Task: estimate the PW91 result for monoclinic SnGe$_{2}$O$_{6}$ (space group C2) ((001) biaxial strain, ε$_{∥}$ = +2.4%, ε$_{⊥}$ = 0).
Answer: calculated smallest direct gap 2.816 eV

Q: What does SevenNet-0 (machine-learned potential) give for Pb2HfZrO6 (space group P4/mmm)?
A: The lowest optical phonon at the zone centre (negative if imaginary) is -127.9 cm⁻¹.

Q: What does DFT (PBEsol) give for MnTiO3 (space group R3c) (at 4 GPa)?
A: The largest spin moment on one atom is 4.099 μB.
Measurements on MnTiO3 (R3c) at ambient pressure find an ordered moment of 3.9 μB (for Mn, 2 K, neutron diffraction).

Q: What does DFT (PBE) give for cubic Ni (space group Fm$\bar{3}$m)?
A: The net moment is 0.64 μB/atom.
When it is measured, the saturation moment per atom is 0.6 μB (bulk value).

Task: estimate the PET-MAD-S 1.6 (machine-learned potential) result for triclinic ZnAl$_{2}$P$_{2}$I$_{2}$ (space group P1).
Answer: bulk modulus 25 GPa

Task: estimate the PET-OMAD-S (machine-learned potential) result for tetragonal CaTi$_{2}$SnS$_{6}$ (space group P4/mmm).
Answer: volume 20.5 Å³/atom

Q: What does AM05 give for a 2D sheet of ordered BiSbS$_{1.5}$TeSe$_{0.5}$?
A: The calculated smallest direct gap is 0.830 eV.

Task: estimate the SevenNet-0 (machine-learned potential) result for tetragonal Ca$_{2}$ScVO$_{6}$ (space group I4/m) (biaxial ε$_{∥}$ = -2%, (001) plane).
Answer: energy relative to the unstrained cell 7.265 meV/atom and mean in-plane stress, positive in tension -5.093 GPa

Q: What does DFT (PBEsol) give for tetragonal Cu$_{2}$CoSnSe$_{4}$ (space group I$\bar{4}$2m) ((110) biaxial strain, ε$_{∥}$ = +2.4%, ε$_{⊥}$ = 0)?
A: The net moment is 0.32 μB/atom.

Q: What does DFT (PBEsol) give for alpha-Ti (space group P63/mmc)?
A: The lattice constant a is 2.901 Å, the lattice constant c is 4.590 Å, the density is 4.752 g/cm³, the mean distance to the nearest neighbour is 2.841 Å and the shortest distance from Ti to another atom is 2.841 Å.
In experiments on it, a = 2.95, c = 4.7 Å (hcp (A3)) and the density is 4.506 g/cm³ (hcp, 298 K).

Task: estimate the LAK result for a sheet of In5GaTe2Se4 (+1.5% biaxial strain in its plane).
Answer: calculated smallest direct gap 1.772 eV

Q: What does PET-MAD-S 1.6 (machine-learned potential) give for monoclinic ordered Ta$_{0.5}$Nb$_{0.5}$As$_{0.25}$P$_{0.75}$ (space group Cm)?
A: The volume is 16.3 Å³/atom.

Q: What does DFT (PBE) give for a 2D sheet of In$_{5}$GaS$_{6}$ (constrained to the In$_{5}$GaSe$_{6}$ lattice) (remark: doubtful)?
A: The electron affinity is 4.88 eV.

Task: estimate the PBE0@PBE result for trigonal Ga$_{5}$AlN$_{6}$ (space group P3m1) (+0.5% uniaxial deformation along [11$\bar{2}$0]).
Answer: calculated smallest direct gap 4.111 eV

Q: What does DFT (LDA) give for hexagonal close-packed Al (applied [1$\bar{1}$00]–[11$\bar{2}$0] shear of +4.5%)?
A: The lowest optical phonon at the zone centre (negative if imaginary) is 143.8 cm⁻¹.

Q: What does HSE06@PBE give for tetragonal LiInO$_{2}$ (biaxial ε$_{∥}$ = -1.2%, (001) plane)?
A: The calculated smallest direct gap is 4.081 eV.